With PET-OMAD-S (machine-learned potential), we obtain for GeSiTiZr (space group Pm) (-1.5% isotropic strain within the (001) plane) a V/N of 16.2 Å³ per atom.
With PW91, we obtain for bismuth oxysulfide (space group I4/mmm) a V/N of 18.6 Å³ per atom.
With EAM (force field), we obtain for Fe6NiPt (space group P4/mmm) (-2% isotropic strain within the (001) plane) (remark: doubtful: it relaxed to a cell whose proportions differ from the given one's by over 8%) a V/N of 11.4 Å³ per atom.
In experiments on unstrained InLa3N (Pm-3m), the volume is 26.96 Å³/atom (diffraction). With PBEsol, we obtain for inverse perovskite InLa3N (-2% isotropic strain within the (001) plane) a V/N of 25.2 Å³ per atom.
Calculations on Td-tantalum iridium telluride (+1% isotropic strain within the (001) plane) with PBE+D3(BJ) yield a V/N of 25.4 Å³ per atom.
Experiment gives Fe3Pt (Pm-3m) a volume of 14.49 Å³/atom (diffraction). With LDA, we obtain for L12 Fe3Pt (space group Pm-3m) a V/N of 11.9 Å³ per atom.
With PBE, we obtain for HfO6Si2 (space group C222) (at 4 GPa) a V/N of 16.6 Å³ per atom.
Calculations on CaCuOS (space group Pmmm) (at 4.5 GPa) with PBE yield a V/N of 15.8 Å³ per atom.